DFT results

compound	space group	system	functional	remark	result	expt.
orthorhombic ZnBiI	Cmcm, No. 63	-0.8% uniaxial deformation along [001]	LDA	-	volume 34.1 Å³ per atom	-
orthorhombic CaO₂	Immm, No. 71	-2.25% (100) biaxial strain, out-of-plane dimension fixed	PBEsol	-	calculated band gap 1.93 eV	-
monoclinic LaGa	P2₁/m, No. 11	-	HSE03	-	volume 28.4 Å³ per atom	-
tetragonal ordered TiTaSe₀.₂₅S₀.₇₅	I4mm, No. 107	-	rVV10	-	formation energy -0.89 eV per atom	-
RbI	P63/mmc	-	r2SCAN	-	volume 50.7 Å³ per atom	RbI (Fm-3m): volume = 49.21 Å³/atom (diffraction)
trigonal BaGaPO	P3m1, No. 156	-	mBEEF	-	calculated band gap 2.06 eV	-
RbLiGeF6	P312	-	PBEsol	-	volume 15.6 Å³ per atom	-
K3HCl2	P-3m1	-1.5% uniaxial strain along [11-20]	r2SCAN	-	lattice constant a 4.316 Å; lattice constant c 10.68 Å; density 1.842 g/cm³; mean distance to the nearest neighbour 3.017 Å; shortest distance from Cl to its first shell of neighbours 3.110 Å; longest distance from Cl to its first shell of neighbours 3.118 Å	-
orthorhombic Mg₃BeC₈	Immm, No. 71	-	r2SCAN+rVV10	-	highest zone-centre vibration of the computed cell 2126 cm⁻¹	-
monoclinic LuAlTa₂O₈	P2/m, No. 10	-	r2SCAN	doubtful: two programs disagree under PBEsol	mean lattice thermal conductivity at 300 K 7.699 W/(m K); mean lattice thermal conductivity at 300 K with a single isotope of each element 7.701 W/(m K)	-
tetragonal CdIn₂SiN₄	I4̄2m, No. 121	-	evGW@r2SCAN	-	calculated band gap 1.66 eV	-
rhombohedral ordered CdS₀.₈Te₀.₂	R3m, No. 160	-	Stillinger-Weber (force field)	-	volume 26.5 Å³ per atom	-